First-principles data

AuIn3 [C2/m, no. 12] was studied in r²SCAN, where its DOS near EF (about ±0.2 eV) equals 0.377 states/eV per atom and its mean Fermi speed equals 10.06 10⁵ m/s.
Within SCAN, BaRhAgAs2 [I-4m2, no. 119] is found to have a DOS near EF (about ±0.2 eV) of 0.663 states/eV per atom.
Within r²SCAN, Heusler Co2MnGa [Fm-3m] is found to have a DOS near EF (about ±0.2 eV) of 0.678 states/eV per atom, a mean Fermi speed of 2.282 10⁵ m/s, a spin polarisation of the electronic states near the Fermi level of 13.89 %, a Voigt–Reuss–Hill shear modulus of 101.5 GPa, a Hill-averaged Young's modulus of 257.6 GPa and a stiffness matrix element C11 of 256.3 GPa.
Within PW91, Sc2TaSbN4 [P-6m2, no. 187] is found to have a DOS near EF (about ±0.2 eV) of 0.220 states/eV per atom.
vanadium aluminum carbide MAX phase [P63/mmc, no. 194] (+2.4% strain applied along the [11-20] axis) was studied in LAK, where its DOS near EF (about ±0.2 eV) equals 0.538 states/eV per atom.
L12 PtFe3 [Pm-3m] was studied in GGA-PBE, where its DOS near EF (about ±0.2 eV) equals 1.122 states/eV per atom, its spin polarisation of the electronic states near the Fermi level equals -60.99 % and its largest on-site spin moment equals 2.720 Bohr magnetons. Experiment gives it an ordered moment of 2.7 μB (for Fe).
Within LDA, Co2Cu [I4/mmm] is found to have a DOS near EF (about ±0.2 eV) of 1.004 states/eV per atom, a mean Fermi speed of 3.270 10⁵ m/s, a spin polarisation of the electronic states near the Fermi level of -68.35 % and a largest on-site spin moment of 1.600 Bohr magnetons.
Within GGA-PBE, Co4Al3Fe [P4/mmm] (+3% biaxial strain in the (100) plane, other dimensions held) is found to have a DOS near EF (about ±0.2 eV) of 0.402 states/eV per atom, a spin polarisation of the electronic states near the Fermi level of 41.20 %, a largest on-site spin moment of 2.826 Bohr magnetons, an energy difference ΔE with respect to the unstrained lattice of 23.48 meV atom⁻¹ and an avg. in-plane stress (+ = tension) of 10.37 GPa.
NbRuB [P-62m] (on the lattice of NbFeB) was studied in PW91, where its DOS near EF (about ±0.2 eV) equals 0.586 states/eV per atom.
BiCoS3 [P4mm] (-2% uniaxial strain along [001]) was studied in GGA-PBE, where its DOS near EF (about ±0.2 eV) equals 0.821 states/eV per atom.
TiOF (titanium(III) oxyfluoride) [R-3m, no. 166] (biaxial ε∥ = +1%, (0001) plane) was studied in AM05, where its DOS near EF (about ±0.2 eV) equals 0.747 states/eV per atom, its spin polarisation of the electronic states near the Fermi level equals 89.55 % and its largest on-site spin moment equals 0.911 Bohr magnetons.
Within r2SCAN+rVV10, TiMo3Ru4 [Cmmm, no. 65] (at the lattice parameters of TiNb3Ru4) is found to have a DOS near EF (about ±0.2 eV) of 0.667 states/eV per atom.
CoAg [P3m1, no. 156] (under biaxial strain of -1.5% in the (0001) plane, other dimensions fixed) was studied in GGA-PBEsol, where its DOS near EF (about ±0.2 eV) equals 0.526 states/eV per atom, its mean Fermi speed equals 5.197 10⁵ m/s, its spin polarisation of the electronic states near the Fermi level equals -43.46 %, its largest on-site spin moment equals 1.758 Bohr magnetons, its energy difference ΔE with respect to the unstrained lattice equals 8.952 meV atom⁻¹ and its avg. in-plane stress (+ = tension) equals -6.727 GPa.
Hg2AsBr [R-3m, no. 166] was studied in PBE+D3(BJ), where its DOS near EF (about ±0.2 eV) equals 0.348 states/eV per atom and its mean Fermi speed equals 6.457 10⁵ m/s.
Ti6SnSb [P-6m2, no. 187] (at p = 7.5 GPa) was studied in LDA, where its DOS near EF (about ±0.2 eV) equals 1.103 states/eV per atom.
Within WC, SnZrWSe6 [P3m1, no. 156] (at p = 6 GPa) is found to have a DOS near EF (about ±0.2 eV) of 0.251 states/eV per atom.